Q: What does r2SCAN+U give for K₂V₅O₁₀ [C2/m, No. 12]?
A: The volume is 12 Å³/atom.

Task: estimate the r2SCAN+D4 result for SbSeI [Pnma, No. 62].
Answer: volume 33 Å³/atom
Experimentally, it has a volume of 31.15 Å³/atom (diffraction).

Task: estimate the r2SCAN+rVV10 result for Rb₄CuAlTe₄ [I222, No. 23].
Answer: volume 38 Å³/atom

Task: estimate the r2SCAN+rVV10 result for K3Ta3Si2O13 [P-62m].
Answer: volume 13 Å³/atom
Experimentally, it has a volume of 13.34 Å³/atom (diffraction).

Task: estimate the r2SCAN result for LiZnMn2S4 [Pc].
Answer: volume 21 Å³/atom

Q: What does HSEsol give for Hf₃Te₂S₂Cl₄ [P2, No. 3]?
A: The volume is 28 Å³/atom.

Task: estimate the r2SCAN result for Cs₂Sn₅S₁₁ [P1, No. 1].
Answer: volume 30 Å³/atom

Task: estimate the PBE result for PtSnSb₂ [Immm, No. 71].
Answer: volume 27 Å³/atom

Q: What does r2SCAN+rVV10 give for PtTh2Cl2 [R-3m]?
A: The volume is 29 Å³/atom.

Q: What does r2SCAN give for Fe₂Co₂Ir₃Pd [R3m, No. 160]?
A: The volume is 13 Å³/atom.

Task: estimate the PBE result for YPtAl [Pnma, No. 62].
Answer: volume 20 Å³/atom

Q: What does PBE give for Zr₄TaGa₂C₃ [R3m, No. 160]?
A: The volume is 16 Å³/atom.